TiSSe, sheet, on the lattice of ZrSSe by HSE06 -> calculated band gap 1.2 eV
ZrNiCu in P6̄2m, #189 by SevenNet-0 (machine-learned potential) (remark: doubtful: it relaxed to a cell whose proportions differ from the given one's by over 8%; without LO-TO splitting) -> top zone-centre optical mode 249 cm-1
Zr6C5N in P-3m1 by LDA -> calculated band gap 0.0 eV
cotunnite (lead chloride), +0.8% uniaxial strain along [100] by r2SCAN -> calculated Eg^dir 4.440 eV [observed: PbCl2 (Pnma): band gap 4.86 eV (probably a direct gap, at an unstated temperature, from optical spectra, on microcrystals embedded in NaCl)]
YNiF₆ in P4₂/mcm, #132 by r2SCAN -> total magnetic moment per atom 0.4 μ_B/atom
Mn2Al2PbSi in P4mm, spins alternating (001) planes by LDA -> a-axis length 3.966 Å, lattice constant c 5.868 Å, mass density 7.181 g cm⁻³, average distance from each atom to its closest neighbor 2.495 Å
NbPI in P-6m2 by PBE+D3(BJ) -> heat of formation -0.3 eV per atom
AgLiTa₂O₆ in R3, #146 by PBEsol -> effective mass of electrons 0.86 m_e
Pb₃SSe₂ in P3̄m1, #164 by LDA -> single-crystal elastic constant C33 67.77 GPa, single-crystal elastic constant C44 28.81 GPa, ν (Hill average) 0.383, longitudinal wave speed cL in a polycrystal 2.901 km s⁻¹, transverse acoustic velocity vT in polycrystalline form 1.263 km s⁻¹, Debye temperature from elastic constants 147.2 K
In₂GaAl₄As₇ in Imm2, #44 by PET-OMAD-S (machine-learned potential) -> bulk elastic modulus 62 GPa
EuYIr₂As₄ in Immm, #71 by PBE+U -> a-axis length 4.413 Å, unit-cell edge length b 8.830 Å, lattice constant c 16.42 Å
cubic Laves phase ZrMn₂, spins ferromagnetic by PBE -> average volume per atom 14 Å3/atom